r²SCAN gives C36 Laves phase MgNi2 a bare intraband plasma frequency ħω_p of 3.48 eV, a minimum unscreened plasma energy over polarizations of 2.29 eV, a lowest plasmon excitation energy of 11.37 eV, a −ε_1/ε_2 at 633 nm of 0.60, a solar energy absorption of an opaque layer of 33 % and a daylight transmittance of a 10 nm film of 27 %.
r²SCAN predicts that Ca3TiNb3N8 (#166) has a bare intraband plasma frequency ħω_p of 2.99 eV, a minimum unscreened plasma energy over polarizations of 2.72 eV, a lowest plasmon excitation energy of 13.46 eV, a solar energy absorption of an opaque layer of 68 %, a daylight transmittance of a 10 nm film of 47 % and a width of the energy range where the principal components of Re ε differ in sign of 0.00 eV.
r²SCAN predicts that Y2ScAuO (P4/mmm) has a bare intraband plasma frequency ħω_p of 2.89 eV, a minimum unscreened plasma energy over polarizations of 2.75 eV, a lowest plasmon excitation energy of 3.58 eV, a width of the transparency window above the plasmon of 0.00 eV, a solar energy absorption of an opaque layer of 49 % and a daylight transmittance of a 10 nm film of 27 %.
r²SCAN gives Fe3Ga (Pm-3n) a bare intraband plasma frequency ħω_p of 6.19 eV, a lowest plasmon excitation energy of 19.04 eV, a −ε_1/ε_2 at 633 nm of 0.37, a solar energy absorption of an opaque layer of 35 %, a daylight transmittance of a 10 nm film of 23 % and an average interband ε₂ between 800 and 2500 nm of 26.
r²SCAN gives LaY2MgCo (#123) a bare intraband plasma frequency ħω_p of 3.52 eV, a minimum unscreened plasma energy over polarizations of 3.41 eV, a lowest plasmon excitation energy of 10.93 eV, a −ε_1/ε_2 at 633 nm of 0.38, a solar energy absorption of an opaque layer of 38 % and a daylight transmittance of a 10 nm film of 31 %.
r²SCAN gives Sr2Ru2Rh3B4 (Fmmm) a bare intraband plasma frequency ħω_p of 3.23 eV, a minimum unscreened plasma energy over polarizations of 2.76 eV, a lowest plasmon excitation energy of 12.91 eV, a −ε_1/ε_2 at 633 nm of 0.05, a solar energy absorption of an opaque layer of 50 % and a daylight transmittance of a 10 nm film of 38 %.
r²SCAN predicts that Li2AgIn (#216) has a bare intraband plasma frequency ħω_p of 7.53 eV, a lowest plasmon excitation energy of 2.93 eV, a width of the transparency window above the plasmon of 0.00 eV, a −ε_1/ε_2 at 633 nm of 5.8, a solar energy absorption of an opaque layer of 16 % and a daylight transmittance of a 10 nm film of 67 %.
r²SCAN gives Ta3NiB7 (#63) a bare intraband plasma frequency ħω_p of 3.99 eV, a minimum unscreened plasma energy over polarizations of 3.65 eV, a lowest plasmon excitation energy of 23.76 eV, a solar energy absorption of an opaque layer of 40 %, a daylight transmittance of a 10 nm film of 18 % and a width of the energy range where the principal components of Re ε differ in sign of 0.00 eV.
r²SCAN predicts that Ca3Ni2Ge8 (#65) has a bare intraband plasma frequency ħω_p of 4.17 eV, a minimum unscreened plasma energy over polarizations of 2.17 eV, a lowest plasmon excitation energy of 15.28 eV, a −ε_1/ε_2 at 633 nm of 0.09, a solar energy absorption of an opaque layer of 40 % and a daylight transmittance of a 10 nm film of 21 %.
r²SCAN+rVV10 predicts that Sr3Pd (#63) has a bare intraband plasma frequency ħω_p of 2.08 eV, a minimum unscreened plasma energy over polarizations of 1.65 eV, a lowest plasmon excitation energy of 5.80 eV, a −ε_1/ε_2 at 633 nm of 0.98, a solar energy absorption of an opaque layer of 39 % and a daylight transmittance of a 10 nm film of 52 %.
r²SCAN gives WRh6Pt2 (#12) a bare intraband plasma frequency ħω_p of 4.45 eV, a minimum unscreened plasma energy over polarizations of 4.33 eV, a −ε_1/ε_2 at 633 nm of 0.58, a solar energy absorption of an opaque layer of 24 %, a daylight transmittance of a 10 nm film of 10 % and a width of the energy range where the principal components of Re ε differ in sign of 0.00 eV.
r²SCAN gives Pu3Ga (#221) a bare intraband plasma frequency ħω_p of 3.02 eV, a lowest plasmon excitation energy of 11.92 eV, a −ε_1/ε_2 at 633 nm of 0.13, a solar energy absorption of an opaque layer of 39 %, a daylight transmittance of a 10 nm film of 16 % and an average interband ε₂ between 800 and 2500 nm of 41.
r²SCAN predicts that ScMo13P9 (#187) has a bare intraband plasma frequency ħω_p of 2.45 eV, a minimum unscreened plasma energy over polarizations of 2.00 eV, a lowest plasmon excitation energy of 22.44 eV, a solar energy absorption of an opaque layer of 40 %, a daylight transmittance of a 10 nm film of 18 % and a width of the energy range where the principal components of Re ε differ in sign of 0.00 eV.
r²SCAN gives Sc4MgC2Sb (P-6m2) a bare intraband plasma frequency ħω_p of 3.17 eV, a minimum unscreened plasma energy over polarizations of 0.65 eV, a lowest plasmon excitation energy of 13.08 eV, a solar energy absorption of an opaque layer of 45 %, a daylight transmittance of a 10 nm film of 38 % and a width of the energy range where the principal components of Re ε differ in sign of 0.00 eV.
r²SCAN gives Na2PdH2 (#139) a bare intraband plasma frequency ħω_p of 1.71 eV, a minimum unscreened plasma energy over polarizations of 0.55 eV, a lowest plasmon excitation energy of 0.46 eV, an onset of interband transitions of 0.65 eV, a width of the transparency window above the plasmon of 0.19 eV and a −ε_1/ε_2 at 633 nm of 0.50.
r²SCAN predicts that Sr4Pt2Cu (#166) has a bare intraband plasma frequency ħω_p of 2.99 eV, a lowest plasmon excitation energy of 9.95 eV, a solar energy absorption of an opaque layer of 47 %, a daylight transmittance of a 10 nm film of 35 %, a width of the energy range where the principal components of Re ε differ in sign of 0.00 eV and an average interband ε₂ between 800 and 2500 nm of 28.
r²SCAN+rVV10 gives Ba2La2Sb2O (#139) a bare intraband plasma frequency ħω_p of 2.30 eV, a minimum unscreened plasma energy over polarizations of 1.11 eV, a lowest plasmon excitation energy of 10.41 eV, a solar energy absorption of an opaque layer of 67 %, a daylight transmittance of a 10 nm film of 45 % and a width of the energy range where the principal components of Re ε differ in sign of 0.00 eV.
r²SCAN predicts that LaRhCuGaSn (#129) has a bare intraband plasma frequency ħω_p of 4.37 eV, a minimum unscreened plasma energy over polarizations of 2.78 eV, a lowest plasmon excitation energy of 12.84 eV, a −ε_1/ε_2 at 633 nm of 0.46, a solar energy absorption of an opaque layer of 39 % and a daylight transmittance of a 10 nm film of 37 %.
r²SCAN gives Ta5Al2Sn (Fmmm) a bare intraband plasma frequency ħω_p of 2.89 eV, a minimum unscreened plasma energy over polarizations of 2.45 eV, a lowest plasmon excitation energy of 19.84 eV, a solar energy absorption of an opaque layer of 45 %, a daylight transmittance of a 10 nm film of 21 % and a width of the energy range where the principal components of Re ε differ in sign of 0.00 eV.
r²SCAN+rVV10 predicts that Ca4NTe2 (#139) has a bare intraband plasma frequency ħω_p of 2.64 eV, a minimum unscreened plasma energy over polarizations of 1.39 eV, a lowest plasmon excitation energy of 1.61 eV, a width of the transparency window above the plasmon of 0.00 eV, a solar energy absorption of an opaque layer of 70 % and a daylight transmittance of a 10 nm film of 91 %.
r²SCAN predicts that Pd5CuAl4 (#123) has a bare intraband plasma frequency ħω_p of 6.99 eV, a minimum unscreened plasma energy over polarizations of 6.00 eV, a lowest plasmon excitation energy of 17.24 eV, a −ε_1/ε_2 at 633 nm of 1.4, a solar energy absorption of an opaque layer of 29 % and a daylight transmittance of a 10 nm film of 49 %.
r²SCAN+rVV10 predicts that IrTe2 (#5) has a bare intraband plasma frequency ħω_p of 2.98 eV, a minimum unscreened plasma energy over polarizations of 1.27 eV, a lowest plasmon excitation energy of 19.80 eV, a solar energy absorption of an opaque layer of 49 %, a daylight transmittance of a 10 nm film of 25 % and a width of the energy range where the principal components of Re ε differ in sign of 0.00 eV. As measured, IrTe2 (P-3m1) has a plasma energy of 4.84 eV (roughly, in the basal plane, at 300 K, by optical reflectance, on a single crystal).
r²SCAN predicts that Ca2TlN (#63) has a bare intraband plasma frequency ħω_p of 3.11 eV, a minimum unscreened plasma energy over polarizations of 0.51 eV, a lowest plasmon excitation energy of 5.58 eV, a solar energy absorption of an opaque layer of 50 %, a daylight transmittance of a 10 nm film of 49 % and a width of the energy range where the principal components of Re ε differ in sign of 1.27 eV.
r²SCAN+U gives Ba3Fe2AlO9 (#164) a bare intraband plasma frequency ħω_p of 2.05 eV, a minimum unscreened plasma energy over polarizations of 1.87 eV, a solar energy absorption of an opaque layer of 68 %, a daylight transmittance of a 10 nm film of 69 %, a width of the energy range where the principal components of Re ε differ in sign of 0.00 eV and an average interband ε₂ between 800 and 2500 nm of 9.0.
r²SCAN predicts that MgNbRu2 (#123) has a bare intraband plasma frequency ħω_p of 5.61 eV, a minimum unscreened plasma energy over polarizations of 5.06 eV, a lowest plasmon excitation energy of 15.23 eV, a solar energy absorption of an opaque layer of 42 %, a daylight transmittance of a 10 nm film of 11 % and a width of the energy range where the principal components of Re ε differ in sign of 0.00 eV.
r²SCAN gives SrRhAs2 (#63) a bare intraband plasma frequency ħω_p of 4.07 eV, a minimum unscreened plasma energy over polarizations of 2.32 eV, a lowest plasmon excitation energy of 15.12 eV, a solar energy absorption of an opaque layer of 45 %, a daylight transmittance of a 10 nm film of 36 % and a width of the energy range where the principal components of Re ε differ in sign of 0.00 eV.
r²SCAN gives CaLaPd2Pt6B2 (P6/mmm) a bare intraband plasma frequency ħω_p of 4.08 eV, a minimum unscreened plasma energy over polarizations of 3.67 eV, a lowest plasmon excitation energy of 20.96 eV, a −ε_1/ε_2 at 633 nm of 0.17, a solar energy absorption of an opaque layer of 40 % and a daylight transmittance of a 10 nm film of 27 %.
r²SCAN predicts that TiMo2CoP4 (#164) has a bare intraband plasma frequency ħω_p of 3.73 eV, a minimum unscreened plasma energy over polarizations of 3.64 eV, a lowest plasmon excitation energy of 21.48 eV, a solar energy absorption of an opaque layer of 48 %, a daylight transmittance of a 10 nm film of 22 % and a width of the energy range where the principal components of Re ε differ in sign of 0.00 eV.
r²SCAN gives Y5PdCu4 (#123) a bare intraband plasma frequency ħω_p of 4.76 eV, a minimum unscreened plasma energy over polarizations of 3.83 eV, a lowest plasmon excitation energy of 10.33 eV, a −ε_1/ε_2 at 633 nm of 0.70, a solar energy absorption of an opaque layer of 38 % and a daylight transmittance of a 10 nm film of 53 %.
r²SCAN predicts that Sr2Pt3Ge5 (#72) has a bare intraband plasma frequency ħω_p of 3.39 eV, a minimum unscreened plasma energy over polarizations of 3.15 eV, a lowest plasmon excitation energy of 13.74 eV, a −ε_1/ε_2 at 633 nm of 0.20, a solar energy absorption of an opaque layer of 42 % and a daylight transmittance of a 10 nm film of 31 %.
r²SCAN predicts that Ni2InSn (Pmmn) has a bare intraband plasma frequency ħω_p of 6.77 eV, a minimum unscreened plasma energy over polarizations of 5.29 eV, a lowest plasmon excitation energy of 14.07 eV, a −ε_1/ε_2 at 633 nm of 0.69, a solar energy absorption of an opaque layer of 34 % and a daylight transmittance of a 10 nm film of 37 %.
r²SCAN gives MnNi2Zn (#225) a bare intraband plasma frequency ħω_p of 6.46 eV, a lowest plasmon excitation energy of 14.79 eV, a −ε_1/ε_2 at 633 nm of 0.26, a solar energy absorption of an opaque layer of 38 %, a daylight transmittance of a 10 nm film of 31 % and an average interband ε₂ between 800 and 2500 nm of 17.